Calculated properties

Pb₂TiSnO₆ (Pmm2, No. 25) by r²SCAN -> calculated energy gap 2.75 eV
Sr₂BiNbO₆ (Pmm2, No. 25) by GGA-PBEsol -> calculated energy gap 1.37 eV
YScGaN₃ (Imm2, No. 44), cell parameters taken from YScInN₃ by r2SCAN0 -> calculated energy gap 3.26 eV
ordered In₀.₇₅Ga₀.₂₅Se (Cmmm, No. 65) by r²SCAN -> calculated energy gap 0.00 eV
A15 Mo₃Pt, -2.4% uniaxial strain parallel to [111] by GGA-PBEsol -> calculated energy gap 0.00 eV [expt.: unstrained Mo3Pt (A15, Pm-3n): band gap 0 eV (a metal, no gap)]
cobalt digermanide (P3̄m1, No. 164) by GGA-PBE -> calculated energy gap 0.00 eV [expt.: CoGe2 (phase not stated): band gap 0 eV (metallic, no gap)]
Ba₄Sn₃PbO₁₂ (Im3̄m, No. 229) by GGA-PBE -> calculated energy gap 0.00 eV
ordered Bi₂S₁.₅Te₁.₅ (R3m, No. 160), (0001) biaxial strain, ε∥ = +1%, ε⊥ = 0 by PBE0 -> calculated energy gap 1.16 eV [expt.: unstrained Bi2S1.5Te1.5 (alloy, R-3m): band gap 0.2 eV (ARPES at 10-80 K)]
SnGeO2 (P4/nmm), +3% biaxial strain in the (001) plane by rev-vdW-DF2 -> calculated energy gap 1.17 eV
SnGeSi₁₂ (R3m, No. 160) by GFN1-xTB (tight binding) (remark: doubtful: so small a gap may close between the k-points) -> calculated energy gap 0.06 eV
ordered CdSe₀.₅Te₀.₅ (P4̄m2, No. 115) by GGA-PBEsol -> calculated energy gap 0.40 eV
Na₂BiSbO₆ (R3, No. 146), under biaxial strain of -0.5% in the (0001) plane by PBE0@PBE -> calculated energy gap 4.00 eV